DFT (PBEsol) predicts that orthorhombic sodium technetium oxide NaTcO3 (Pnma, #62) has a heat of formation of -1.7 eV atom⁻¹.
hybrid DFT (HSE06) predicts that rhombohedral KC4N3 (R3m, #160) has a calculated minimum vertical gap between the valence and conduction bands of 3.43 eV.
As measured, Fe2GeO4 (Fd-3m) has an ordered moment of 4.05 μB (for Fe, the largest amplitude of a modulated moment, at 1.8 K, by neutron diffraction, on a powder). DFT (r2SCAN) predicts that brunogeierite (Fe2GeO4) has a highest magnetic moment on any atom of 3.48 μB, a μ_0M_s of 1.27 T and a magnitude of the spin polarisation of the Fermi-level density of states of 98 %.
DFT (r2SCAN) gives Tm3SiC (Cmcm) a density of 8.83 g/cc, an energy above the convex hull of competing phases of 20 meV atom⁻¹ and a DOS at the Fermi level of 0.37 per eV per atom.
DFT (r2SCAN) predicts that tetragonal URh2Sn intermetallic (I4/mmm, #139) has an average volume per atom of 19 Å3/atom.
Experimentally, LaB3O6 (monoclinic, C2/c) has a density of 4.18 g/cm³ (single crystal). DFT (r2SCAN) gives monoclinic LaB3O6 (C2, #5) a density of 4.35 g/cc, an energy above the convex hull of competing phases of 57 meV atom⁻¹ and a cohesion energy of 6.88 eV atom⁻¹.
PBE0 predicts that YAlO3 (Pnma) has an Eg^PBE0 of 8.13 eV.
DFT (r2SCAN) gives hexagonal Hf3Ir3B2As (P-6, #174) a bulk elastic modulus of 234 GPa.